Simulation summary

compound, symmetry, system, functional, remark, result, lab value
trigonal AlAgTe2, "P3m1, No. 156", -, PBEsol, -, volume 26.1 Å³ per atom, AlAgTe2 (I-42d): volume 29.31 Å³/atom (diffraction)
cubic Rb3OI, "Pm-3m, No. 221", -, r2SCAN, -, calculated smallest direct gap 1.009 eV, -
TiW3, Immm, -, HSE06, -, calculated band gap 0.00 eV, -
orthorhombic Mg2BaSeS2, "Immm, No. 71", -3% uniaxial strain along [001], PBEsol, -, static dielectric constant 15.5, -
L10 PtCo, "P4/mmm, No. 123", -, HSE12s, -, calculated band gap 0.00 eV, "PtCo (phase not stated): band gap 0 eV (metallic, no gap)"
zinc-blende ZnTe, -, at 6 GPa, PBEsol, without LO-TO splitting, highest zone-center phonon 212 cm⁻¹, "ZnTe (zinc blende, F-43m) at ambient pressure: highest zone-centre phonon 177 cm⁻¹ (single crystal, 300 K, off-resonance Raman)"
rhombohedral In7N3Sb4, "R3, No. 146", -, optB86b-vdW, -, calculated band gap 0.00 eV, -
trigonal Te, "P3121, No. 152", +1% uniaxial strain along [0001], HSE06, -, volume 36.3 Å³ per atom, unstrained Te (P3121): volume 34.00 Å³/atom (diffraction)
tetragonal Cd5ZnNi4Pd2, "I4/mmm, No. 139", at 1.5 GPa, HSE06, -, calculated band gap 0.00 eV, -
hexagonal RuWNbC, "P-6m2, No. 187", -, PBEsol, without LO-TO splitting, highest zone-center phonon 685 cm⁻¹, -
tetragonal InCu2BaS4, "I-42m, No. 121", -, r2SCAN, -, density 4.726 g/cm³; mean distance to the nearest neighbour 2.501 Å; lattice constant a 6.541 Å; lattice constant c 8.337 Å; mean distance from the In site to its 4 nearest neighbours 2.481 Å, -
orthorhombic Mo3Nb2Hf, "Amm2, No. 38", -, HSE06, -, volume 17.1 Å³ per atom, -
monoclinic TiSrF5, "C2/c, No. 15", -, r2SCAN, -, lowest optical phonon at the zone centre (negative if imaginary) 36.19 cm⁻¹, -
monoclinic V3Ba2O9, "P21, No. 4", -1% biaxial strain in the (001) plane, r2SCAN, -, lattice constant a 8.231 Å; lattice constant b 5.838 Å; lattice constant c 9.383 Å; density 4.612 g/cm³; mean distance to the nearest neighbour 1.833 Å; shortest distance from Ba to its first shell of neighbours 2.613 Å, "V3Ba2O9 (P21): a = 8.117, b = 5.97, c = 9.29 Å (single crystal, single-crystal diffraction, on the paper's own axes)"
monoclinic Ag3Au2, "C2/m, No. 12", -, EAM (force field), -, bulk modulus 129 GPa, -
monoclinic TiLa2SrO6, "C2/m, No. 12", -, PBEsol, -, volume 14.3 Å³ per atom, -
SrCa2In2As4, C2/m, -, SOGGA11, -, electron effective mass 0.34 electron masses, -
Mg2Ni, C2/m, -, HSE06, -, volume 16.6 Å³ per atom, Mg2Ni (P6222): volume 17.17 Å³/atom (diffraction)
monoclinic ZnAg2SiS2Te2, "C2, No. 5", -, HSE06, without LO-TO splitting, highest zone-center phonon 496 cm⁻¹, -
trigonal AlIn2NSb2, "P3m1, No. 156", -, PBEsol, -, bulk modulus 55 GPa, -
rhombohedral CsF3, "R-3m, No. 166", -, PET-MAD-S 1.6 (machine-learned potential), -, elastic constant C44 4.87 GPa; Poisson's ratio (Hill average) 0.294; longitudinal speed of sound in a polycrystal 2.781 km/s; transverse speed of sound in a polycrystal 1.502 km/s; elastic Debye temperature 186.2 K, -
tetragonal ZnTiMg, "P4/nmm, No. 129", on the lattice of MgHfZn, HSE06, -, density of states within about 0.2 eV of the Fermi level 0.504 states/eV per atom, -
orthorhombic ZrSi2C3, "Imm2, No. 44", -1.2% biaxial strain in the (100) plane, PBEsol, -, lowest optical phonon at the zone centre (negative if imaginary) 170.0 cm⁻¹, -
BaEu4Li, P4/mmm, -, PBEsol, -, elastic constant C13 11.40 GPa; elastic constant C33 20.90 GPa; elastic constant C44 14.98 GPa; largest spin moment on one atom 7.327 μB; Poisson's ratio (Hill average) 0.218; longitudinal speed of sound in a polycrystal 2.243 km/s, -